At the PBEsol level, Hf3ZrO8 in P-1, #2 (P-1 chemical order, 46% hetero-pairs) shows a directional harmonic mean hole mass ⟨1/mh*⟩⁻¹ of 2.608 mₑ and a total energy minus that of the P1 configuration in which 50% of pairs are unlike of -0.016 meV atom⁻¹. According to PBE+D3(BJ), WMoS2Se2 in P-6m2 (+1.5% uniaxial strain along [1-100], other dimensions held) has a directional harmonic mean hole mass ⟨1/mh*⟩⁻¹ of 0.727 mₑ, an energy relative to the unstrained structure of 2.747 meV atom⁻¹ and a tension-positive uniaxial stress of 3.112 GPa. At the LAK level, LuYAl2O6 in P4/mmm, #123 shows a directional harmonic mean hole mass ⟨1/mh*⟩⁻¹ of 0.771 mₑ. At the PBE level, tetragonal SrHfO3 in I4/mcm, #140 (-2.4% equibiaxial strain in (001)) (remark: doubtful) shows a directional harmonic mean hole mass ⟨1/mh*⟩⁻¹ of 0.743 mₑ and an energy relative to the unstrained structure of 15.94 meV atom⁻¹. According to SCAN, LaScO3 in P3m1, #156 has a directional harmonic mean hole mass ⟨1/mh*⟩⁻¹ of 2.018 mₑ. According to PBE, β-Y2Si2O7 (sheared by +1.12% between the [010] and [100] axes) has a directional harmonic mean hole mass ⟨1/mh*⟩⁻¹ of 2.681 mₑ, an energy relative to the unstrained structure of 0.267 meV atom⁻¹ and a σ_shear of 0.572 GPa. At the LDA level, InGaS3 in Cm (+0.75% biaxial strain in the (010) plane) shows a directional harmonic mean hole mass ⟨1/mh*⟩⁻¹ of 0.922 mₑ, an energy relative to the unstrained structure of 0.856 meV atom⁻¹ and a mean in-plane normal stress in the tension-positive convention of 0.998 GPa. According to PBE, Li2TaNbO6 in C2 (+0.5% uniaxial strain along [010]) has a directional harmonic mean hole mass ⟨1/mh*⟩⁻¹ of 1.566 mₑ, an energy relative to the unstrained structure of 0.076 meV atom⁻¹ and a tension-positive uniaxial stress of 0.774 GPa. At the PBEsol level, Bi2Te3 in R-3m, #166 (-0.75% equibiaxial strain in (0001)) (remark: doubtful: the gap is so narrow that the bands may be inverted) shows a directional harmonic mean hole mass ⟨1/mh*⟩⁻¹ of 0.056 mₑ. As measured, unstrained Bi2Te3 (R-3m) has a hole mass of 0.2 m_e (300 K). According to PBE+D3(BJ)+U, orthorhombic ZnSiN2 in Pna21, #33 (+1% equibiaxial strain in (001)) has a directional harmonic mean hole mass ⟨1/mh*⟩⁻¹ of 1.176 mₑ, an energy relative to the unstrained structure of 2.738 meV atom⁻¹ and a mean in-plane normal stress in the tension-positive convention of 4.523 GPa. At the PBE level, cubic NaTaO3 in Pm-3m (remark: doubtful) shows a directional harmonic mean hole mass ⟨1/mh*⟩⁻¹ of 1.665 mₑ. At the r²SCAN+D3(BJ) level, TiBr4 in C2/c, #15 ((001) plane strained biaxially by +2.4%, remaining dimensions unchanged) (remark: doubtful) shows a directional harmonic mean hole mass ⟨1/mh*⟩⁻¹ of 1.126 mₑ. According to PBEsol+D3(BJ), Al3B5N8 in Amm2, #38 (external pressure of 6 GPa) (remark: doubtful) has a directional harmonic mean hole mass ⟨1/mh*⟩⁻¹ of 0.975 mₑ. At the rSCAN level, ScAlTa2O8 in P2, #3 shows a directional harmonic mean hole mass ⟨1/mh*⟩⁻¹ of 1.905 mₑ. At the TASK level, K2SnCl6 in P21/c (+2.4% biaxial strain in the (010) plane, other dimensions held) (remark: doubtful) shows a directional harmonic mean hole mass ⟨1/mh*⟩⁻¹ of 3.700 mₑ. According to PBE, CsBiZr2O6 in P4/mmm, #123 (remark: doubtful) has a directional harmonic mean hole mass ⟨1/mh*⟩⁻¹ of 1.950 mₑ. At the rev-vdW-DF2 level, SnGe3Se4 in Pm (+2.25% shear strain between [010] and [001]) shows a directional harmonic mean hole mass ⟨1/mh*⟩⁻¹ of 0.405 mₑ, an energy relative to the unstrained structure of 0.378 meV atom⁻¹ and a σ_shear of 0.231 GPa. According to PBEsol, CdGa2S4 in Fd-3m, #227 has a directional harmonic mean hole mass ⟨1/mh*⟩⁻¹ of 0.674 mₑ, a Hill shear modulus of 26.82 GPa, a Young's modulus (Voigt–Reuss–Hill average) of 72.56 GPa, a stiffness matrix element C11 of 96.43 GPa and a stiffness matrix element C12 of 74.87 GPa. In the lab, CdGa2S4 (I-4) shows a hole mass of 0.59 m_e (single crystal, 10 K, analysis of measured exciton spectra). At the PBEsol level, In2Ga3AlN6 in Cm, #8 shows a directional harmonic mean hole mass ⟨1/mh*⟩⁻¹ of 0.349 mₑ. At the PBEsol level, SiS2 in P6222, #180 shows a directional harmonic mean hole mass ⟨1/mh*⟩⁻¹ of 0.945 mₑ. At the rev-vdW-DF2 level, WMoSTe3 in P3m1 (+1% uniaxial strain along [11-20]) shows a directional harmonic mean hole mass ⟨1/mh*⟩⁻¹ of 1.040 mₑ, an energy relative to the unstrained structure of 0.952 meV atom⁻¹ and a tension-positive uniaxial stress of 1.372 GPa. According to PBEsol, LiNbO3-type ZnSnO3 has a directional harmonic mean hole mass ⟨1/mh*⟩⁻¹ of 2.201 mₑ. At the revTPSS level, BaSnPCl in R3m, #160 shows a directional harmonic mean hole mass ⟨1/mh*⟩⁻¹ of 0.854 mₑ. At the PBE level, a 2D slab of GeI2 shows a directional harmonic mean hole mass ⟨1/mh*⟩⁻¹ of 0.894 mₑ.